formula & symmetry & case & method & remark & result & experiment \\
\hline
AgInHfS4 & P4122 & - & r²SCAN+rVV10 & - & calculated E_g 0.20 eV & - \\
AuBe4Cu & F-43m, no. 216 & - & r²SCAN & - & net spin moment 0.00 Bohr magnetons per atom & - \\
MgZnSi2O6 & R3 & (0001) surface & r²SCAN & - & specific surface energy 1.04 J m-2 & - \\
CsCu5O3 & R-3m & - & r²SCAN+U+rVV10 & - & ΔE_f -0.68 eV/atom & - \\
BiGaSe3 & Ama2 & - & HSE06 & - & calculated E_g (direct) 1.99 eV & - \\
Zr6Ru6OsAl & R-3 & (10-11) surface & r²SCAN & - & specific surface energy 2.50 J m-2 & - \\
C3H10PO3N & P21 & - & r²SCAN & - & electronic part of the relative permittivity at the r²SCAN level 2.45 & - \\
Co3Ga2Ge & Pmma, no. 51 & - & r²SCAN & the magnetic order is undecided & maximum magnetic moment on an individual atom 0.90 Bohr magnetons; saturation magnetization 0.26 T; magnitude of the spin polarization at the Fermi level 35 %; energy by which FM order is favored over the best competing order -1 meV per magnetic atom & - \\
La6Cu5Sb8 & I-4 & (001) surface & PBEsol & - & specific surface energy 0.94 J m-2 & - \\
Hf3O6Sc & Cmm2, no. 35 & (021) face & r²SCAN & - & specific surface energy 1.44 J m-2 & - \\
HfRu4Sc2Ta & R-3m, no. 166 & - & r²SCAN & - & mean atomic volume 16.2 Å³ per atom & - \\
Sb3Sc6Te6Tl2 & P-31m, no. 162 & - & r²SCAN & - & net spin moment 0.00 Bohr magnetons per atom & - \\
lead hafnium oxide & R-3, no. 148 & - & r²SCAN & - & ΔE_f -2.72 eV/atom & - \\
BiSb3Y4 & P63/mmc, no. 194 & - & r²SCAN & - & bulk modulus B_0 62 GPa & - \\
Ge6La5Th3 & P1, no. 1 & (1-10) face & r²SCAN & - & specific surface energy 1.09 J m-2 & - \\
zircon gadolinium orthovanadate & - & - & r²SCAN & - & bulk modulus B_0 134 GPa & bulk modulus 114.6 GPa (powder, ultrasonic measurements) \\
H3Mg2P3Zn & C2, no. 5 & carriers: holes & HSE06 & - & minimum effective mass of holes over all directions at the HSE06 level 0.26 m_0; HSE06-calculated hole mass m_h along the highest-mass direction 2.56 m_0; assured DOS mass m_d* for holes from HSE06 1.21 m_0; hole Fermi surface complexity factor (HSE06) 2.6; assured hole Fermi surface complexity factor (HSE06) 2.6; smallest HSE06-calculated vertical energy distance from the hole band to the next band near the VB edge 0.22 eV & - \\
MnHfTi4O12 & Cmmm & - & r²SCAN+U & - & net spin moment 0.00 Bohr magnetons per atom & - \\
Ge3Ir2Te3 & R-3, no. 148 & - & r²SCAN & - & mean atomic volume 22.8 Å³ per atom & - \\
BiMg3Al5Te9 & P1 & gap: HSE06, wavelength: 589, thickness: 500 & r²SCAN with spin-orbit coupling, by independent particles and with the shift to HSE06's gap, where absorption reaches 1 per μm & - & optical absorption edge (taken at α = 1 μm⁻¹, SOC included) 2.11 eV & - \\
Rb4NaLi3O4 & Cm & - & r²SCAN+rVV10 & - & shear modulus 17 GPa; E 44 GPa & - \\
bismuth copper selenium oxide & P4/nmm, no. 129 & - & HSE06 & - & calculated E_g (direct) 1.24 eV & - \\
CaO6Sr2W & P21/c, no. 14 & (11-2) face & r²SCAN+rVV10 & - & specific surface energy 1.34 J m-2 & - \\
low quartz (silicon dioxide) & - & - & r²SCAN & - & ΔE_f -3.02 eV/atom & formation enthalpy -910.9 kJ/mol, or -3.147 eV/atom (low quartz (α-quartz), 298 K) \\